DFT results

[MACE-MPA-0 (machine-learned potential)] VTiSi2 in Cmmm, +3% [001] uniaxial strain: V/N = 13.6 Å3/atom
[LDA] Ga2BAs3 in Imm2, ε_biax = -1% in the (010) plane: V/N = 18.6 Å3/atom
[GGA-PBEsol] Zn4S3Se in Pm: V/N = 20.0 Å3/atom
[PET-OMat-S (machine-learned potential)] InBi in P4/nmm, +1.2% [001] uniaxial strain: V/N = 31.5 Å3/atom; vs experimental value: unstrained InBi (P4/nmm): volume = 29.88 Å³/atom (diffraction)
[PET-OMat-S (machine-learned potential)] GdN in Fm-3m, +0.5% biaxial strain in the (110) plane: V/N = 15.6 Å3/atom; vs experimental value: unstrained GdN (Fm-3m): volume = 15.62 Å³/atom (diffraction)
[GGA-PBEsol] CdSiAs2 in R3m, ε_biax = +2.4% in the (0001) plane: V/N = 25.3 Å3/atom
[GGA-PBEsol] Sr2Hg4CdSn in R-3m: V/N = 25.5 Å3/atom
[LDA] Mg2Zn3S3Se2 in R3m: V/N = 21.4 Å3/atom
[GGA-PBE] SiC in P-6m2: V/N = 10.8 Å3/atom; vs experimental value: SiC (R3m): volume = 10.34 Å³/atom (diffraction)
[MACE-MPA-0 (machine-learned potential)] LiPS2 in P-3m1: V/N = 17.0 Å3/atom
[PBE+U] NaGdGeO4 in Pnma: V/N = 14.8 Å3/atom
[PBE+D3(BJ)] wurtzite ZnTe in P6_3mc, ε_biax = +1% in the (0001) plane: V/N = 28.7 Å3/atom; vs experimental value: unstrained ZnTe (P63mc): volume = 27.59 Å³/atom (diffraction)
[GGA-PBE] Hf3SnO8 in P4/mmm: V/N = 11.1 Å3/atom
[GGA-PBE] SnGeSi4N8 in Pm: V/N = 12.0 Å3/atom
[GGA-PBE] Ga2LuAlO6 in R3, +1% [0001] uniaxial strain: V/N = 10.6 Å3/atom
[rev-vdW-DF2] Pb5Se3Te2 in C2/m, -2.4% biaxial strain in the (0001) plane: V/N = 31.9 Å3/atom
[GGA-PBE] lonsdaleite-type Sn: V/N = 37.3 Å3/atom; vs experimental value: Sn (I41/amd): volume = 27.06 Å³/atom (298 K, diffraction)
[r2SCAN+rVV10] Au4In3Sn in Pmm2, -2.4% [001] uniaxial strain: V/N = 20.9 Å3/atom
[MACE-MPA-0 (machine-learned potential)] Mn3PdN in P-4m2 (remark: doubtful): V/N = 11.9 Å3/atom; vs experimental value: Mn3PdN (Pm-3m): volume = 12.60 Å³/atom (diffraction)
[GGA-PBEsol] Hf5CN4 in R-3m: V/N = 11.6 Å3/atom
[SevenNet-0 (machine-learned potential)] InAl5As6 in Cm: V/N = 24.5 Å3/atom
[GGA-PBEsol] PdCuPtSn in F-43m, at 5 GPa: V/N = 14.9 Å3/atom
[GGA-PBEsol] Fe2PdNi in P4/mmm, ε_biax = +3% in the (001) plane: V/N = 12.4 Å3/atom
[PET-MAD-S 1.6 (machine-learned potential)] NaCuAs in P6_3/mmc: V/N = 20.5 Å3/atom
[PET-OMat-S (machine-learned potential)] Sc4GeAlC2 in P-6m2, +3% [0001] uniaxial strain: V/N = 17.7 Å3/atom
[GGA-PBEsol] TaNbMo2Co8 in P3m1, -1% [1-100] uniaxial strain: V/N = 11.8 Å3/atom
[PET-OMat-S (machine-learned potential)] NiAs-type CrTe in P6_3/mmc (remark: not the ground state): V/N = 23.3 Å3/atom; vs experimental value: volume = 21.31 Å³/atom (diffraction)
[r²SCAN] CdZnO2 in P3m1: V/N = 13.9 Å3/atom
[r²SCAN] KYS2 in R-3m: V/N = 25.9 Å3/atom; vs experimental value: volume = 25.54 Å³/atom (293 K, diffraction)
[GGA-PBE] Li2MoO4 in Fd-3m: V/N = 11.1 Å3/atom; vs experimental value: Li2MoO4 (R-3): volume = 13.49 Å³/atom (150 K, diffraction)
[MACE-MPA-0 (machine-learned potential)] MnNiB2P2 in Pm: V/N = 10.5 Å3/atom
[MACE-MPA-0 (machine-learned potential)] Nb2MoSi6 in C222, -0.75% biaxial strain in the (001) plane: V/N = 14.1 Å3/atom